{"formula": "CuGeP2", "sg": "I-42d, no. 122", "xc": "HSE06", "volume [Å3/atom]": 18.8}
{"formula": "Mn2CdGe", "sg": "I4mm, no. 107", "xc": "r2SCAN", "remark": "doubtful: the cells may be in different spin or electronic states, so their differences needn't come from the stated change", "volume [Å3/atom]": 14.8}
{"formula": "Hf2S4Br3Cl", "sg": "P1, no. 1", "xc": "r²SCAN+D3(BJ)", "lowest zone-center optical phonon frequency (negative if imaginary) [cm-1]": 71.19}
{"formula": "WV2Ru5", "sg": "Fmm2, no. 42", "xc": "r2SCAN", "volume [Å3/atom]": 13.8}
{"formula": "Ba2Tl2O5", "sg": "Ima2", "case": "+2.4% biaxial strain in the (001) plane", "xc": "HSE06", "calculated bandgap [eV]": 0.00}
{"formula": "Rb2Li2Cd2Se3S", "sg": "C2, no. 5", "xc": "PBEsol", "electron effective mass [m_e]": 0.19}
{"formula": "RbGaC2O6", "sg": "R-3, no. 148", "xc": "HSE06", "electron effective mass [m_e]": 0.99}
{"formula": "zinc-blende magnesium telluride", "case": "(001) biaxial strain, ε = +0.8%", "xc": "mBJ", "calculated bandgap [eV]": 3.42, "observed": "unstrained MgTe (F-43m): band gap = 3.6 eV"}